Simulation summary

When Ac$_3$Na$_4$PuS$_8$ [R$\bar{3}$m] is calculated with r²SCAN+rVV10, the mean atomic volume is 26.1 Å3/atom.
When NiTi$_8$Zn$_3$ [P4/mmm] is calculated with DFT (r2SCAN), the mean atomic volume is 15.7 Å3/atom.
When Mg3CuAu4 [P4/mmm] is calculated with DFT (r2SCAN), the mean atomic volume is 16.7 Å3/atom.
We ran DFT (r2SCAN) on CInTi$_2$Zr [P4/mmm] and found that its mean atomic volume is 16.6 Å3/atom.
When Au$_5$Cu$_5$In$_2$ [C2/m] is calculated with DFT (r2SCAN), the mean atomic volume is 15.7 Å3/atom.
When Al$_4$NiPd$_3$Y$_2$ [P$\bar{4}$m2] is calculated with DFT (r2SCAN), the mean atomic volume is 17.9 Å3/atom.
When CrIn$_3$Pd$_{12}$ [P4/mmm] is calculated with DFT (r2SCAN), the mean atomic volume is 15.7 Å3/atom.
When Mg$_6$SnZn [Amm2] is calculated with DFT (r2SCAN), the mean atomic volume is 21.4 Å3/atom.
When IrO$_{12}$Pm$_6$ [R$\bar{3}$] is calculated with DFT (r2SCAN), the mean atomic volume is 14.8 Å3/atom.
We ran DFT (r2SCAN) on V5Mo4Ru [P4/mmm] and found that its mean atomic volume is 14.1 Å3/atom.
When Ge$_2$InLa$_6$S$_{14}$ [P3] is calculated with DFT (r2SCAN), the mean atomic volume is 24.1 Å3/atom.
We ran r²SCAN+U on Ra2CoMoO6 [Fm-3m, no. 225] and found that its mean atomic volume is 13.9 Å3/atom.
We ran DFT (r2SCAN) on magnesium fluosilicate (MgSiF$_6$) [Fm$\bar{3}$m] and found that its mean atomic volume is 12.2 Å3/atom.
When C$_4$S$_8$Ta$_8$V [R$\bar{3}$m] is calculated with DFT (r2SCAN), the mean atomic volume is 15.6 Å3/atom.
We ran DFT (r2SCAN) on Ca2Ru2SnSi [P4mm] and found that its mean atomic volume is 22.0 Å3/atom.
We ran DFT (r2SCAN) on Cu$_4$Ge$_2$Mn$_3$ [P$\bar{6}$2m] and found that its mean atomic volume is 13.3 Å3/atom.
When ZrCuZn2 [F-43m] is calculated with DFT (r2SCAN), the mean atomic volume is 15.2 Å3/atom.
When Au$_2$Sn$_4$Y$_3$ [C2/m] is calculated with DFT (r2SCAN), the mean atomic volume is 25.4 Å3/atom.
We ran r²SCAN+rVV10 on Ag$_2$Cl$_3$HgI [Cm] and found that its mean atomic volume is 25.6 Å3/atom.
When Cu$_4$Ga$_4$Sr$_3$ [I$\bar{4}$3m] is calculated with DFT (r2SCAN), the mean atomic volume is 20.6 Å3/atom.
We ran r²SCAN+rVV10 on C$_4$H$_8$N$_{10}$O$_2$ [P$\bar{1}$] and found that its mean atomic volume is 8.9 Å3/atom. In the lab, it shows a volume of 9.41 Å³/atom (296 K, diffraction).
When Sr3Ga2Si2 [Immm] is calculated with DFT (r2SCAN), the mean atomic volume is 26.9 Å3/atom.
When Ba$_6$NZn$_2$ [P2$_1$/c] is calculated with DFT (r2SCAN), the mean atomic volume is 40.5 Å3/atom.
When Cs$_3$Cu$_2$O$_4$ [Cmcm] is calculated with DFT (r2SCAN), the mean atomic volume is 20.3 Å3/atom.
We ran DFT (r2SCAN) on CuGa$_2$Pt$_9$ [P4/mmm] and found that its mean atomic volume is 14.8 Å3/atom.
When Ba$_2$LaO$_6$Ru [C2/m] is calculated with DFT (r2SCAN), the mean atomic volume is 15.7 Å3/atom. In the lab, Ba2LaO6Ru (P-1) shows a volume of 15.59 Å³/atom (diffraction).
When Ag$_2$Pd$_5$Zn [I4/mmm] is calculated with DFT (r2SCAN), the mean atomic volume is 15.3 Å3/atom.
We ran DFT (r2SCAN) on CuPd$_6$W [P4/mmm] and found that its mean atomic volume is 14.5 Å3/atom.
When Ag$_3$MnS$_8$Sc$_3$ [R$\bar{3}$m] is calculated with DFT (r2SCAN), the mean atomic volume is 20.1 Å3/atom.
We ran DFT (r2SCAN) on Co$_2$Pt [C2/m] and found that its mean atomic volume is 12.6 Å3/atom.
We ran DFT (r2SCAN) on CaGa$_4$MgPt$_2$ [Amm2] and found that its mean atomic volume is 17.9 Å3/atom.
When sillenite-type Bi$_{12}$O$_{20}$P is calculated with DFT (r2SCAN), the mean atomic volume is 16.2 Å3/atom.